DFT results

Formula; Symmetry; Case; experiment; Method; Result
Ta₂W₂TiC₅; I4/mmm; -; -; r²SCAN; "cell length a 3.115 Å; length of lattice vector c 21.94 Å; ρ 13.06 g/cm3; mean nearest-neighbour distance 2.153 Å"
ordered Sn₀.₂Ge₀.₈Te; Cm; -; -; r²SCAN; "cell length a 7.355 Å; lattice parameter b 21.26 Å; length of lattice vector c 4.443 Å; ρ 5.976 g/cm3; mean nearest-neighbour distance 2.837 Å; β angle of the conventional unit cell 123.1 deg"
GaB₃N₃As; Cm; at a pressure of 3 GPa; -; rev-vdW-DF2; "cell length a 13.41 Å; lattice parameter b 2.839 Å; length of lattice vector c 5.086 Å; ρ 4.000 g/cm3; mean nearest-neighbour distance 1.566 Å; min. N–1NN distance 1.422 Å"
Ge4SnSiN8; R3m; +1% biaxial strain in the (0001) plane; -; PBEsol; "cell length a 5.911 Å; length of lattice vector c 14.40 Å; ρ 6.281 g/cm3; mean nearest-neighbour distance 1.912 Å; min. Si–1NN distance 1.819 Å; longest Si–neighbour distance in the first coordination sphere 1.889 Å"
TaVSe₅; I4mm; at a pressure of 4.5 GPa; -; PBE; "cell length a 6.671 Å; length of lattice vector c 10.46 Å; ρ 4.469 g/cm3; mean nearest-neighbour distance 2.296 Å; min. V–1NN distance 2.215 Å; longest V–neighbour distance in the first coordination sphere 2.331 Å"
AuGaAl; F4̄3m; -; -; PBEsol; "cell length a 6.022 Å; ρ 8.933 g/cm3; mean nearest-neighbour distance 2.608 Å; min. Ga–1NN distance 2.608 Å; longest Ga–neighbour distance in the first coordination sphere 2.608 Å"
BaPb₂Sn₃O₉; P4/mmm; +1% isotropic strain within the (001) plane; -; PBE; "cell length a 4.190 Å; length of lattice vector c 12.35 Å; ρ 8.053 g/cm3; mean nearest-neighbour distance 2.245 Å; min. Sn–1NN distance 2.043 Å; longest Sn–neighbour distance in the first coordination sphere 2.095 Å"
In₂GeSiO₇; Cm; -; -; PBEsol; "cell length a 6.590 Å; lattice parameter b 8.767 Å; length of lattice vector c 4.846 Å; ρ 5.365 g/cm3; mean nearest-neighbour distance 1.762 Å; β angle of the conventional unit cell 102.0 deg"
VW₂NbS₈; Pmm2; +1% uniaxial strain parallel to [100]; -; PBE+D3(BJ); "cell length a 3.220 Å; lattice parameter b 11.92 Å; length of lattice vector c 5.505 Å; ρ 6.034 g/cm3; mean nearest-neighbour distance 2.392 Å; min. V–1NN distance 2.362 Å"
PtCd2Zn; P4/mmm; -1% uniaxial strain along [001]; -; PBEsol; "cell length a 3.500 Å; length of lattice vector c 5.604 Å; ρ 11.74 g/cm3; mean nearest-neighbour distance 2.789 Å; min. Pt–1NN distance 2.802 Å; longest Pt–neighbour distance in the first coordination sphere 2.838 Å"
Mg₂HgZnTe₄; R3m; -; -; PBE; "cell length a 4.568 Å; length of lattice vector c 44.88 Å; ρ 5.068 g/cm3; mean nearest-neighbour distance 2.777 Å"
KLaPdO3; C2/m; -0.8% biaxial strain in the (010) plane; -; PBE; "cell length a 13.40 Å; lattice parameter b 4.015 Å; length of lattice vector c 7.565 Å; ρ 5.629 g/cm3; mean nearest-neighbour distance 2.205 Å; min. Pd–1NN distance 2.023 Å"
ordered InSe₀.₇₅S₀.₂₅; Cm; +1.5% isotropic strain within the (100) plane; -; PBE+D3(BJ); "cell length a 16.47 Å; lattice parameter b 4.059 Å; length of lattice vector c 7.027 Å; ρ 5.200 g/cm3; mean nearest-neighbour distance 2.628 Å; min. Se–1NN distance 2.663 Å"
CuBiSbCl; P3m1; at 1 GPa; -; PBE+D3(BJ); "cell length a 3.985 Å; length of lattice vector c 8.270 Å; ρ 6.272 g/cm3; mean nearest-neighbour distance 2.544 Å; min. Cl–1NN distance 2.375 Å; longest Cl–neighbour distance in the first coordination sphere 2.375 Å"
PbSnO2; Pma2; +2% biaxial strain in the (001) plane; -; rev-vdW-DF2; "cell length a 4.706 Å; lattice parameter b 5.675 Å; length of lattice vector c 5.807 Å; ρ 7.665 g/cm3; mean nearest-neighbour distance 2.165 Å; min. Sn–1NN distance 2.111 Å"
NbP; I41md; +2% uniaxial strain along [001]; "unstrained NbP (non-centrosymmetric tetragonal, I41md): a = 3.335, c = 11.379 Å (300 K, powder XRD); unstrained NbP (tetragonal, I41md): density = 6.5 g/cm³ (298 K)"; PBEsol; "cell length a 3.302 Å; length of lattice vector c 11.51 Å; ρ 6.556 g/cm3; mean nearest-neighbour distance 2.525 Å; min. Nb–1NN distance 2.525 Å; longest Nb–neighbour distance in the first coordination sphere 2.529 Å"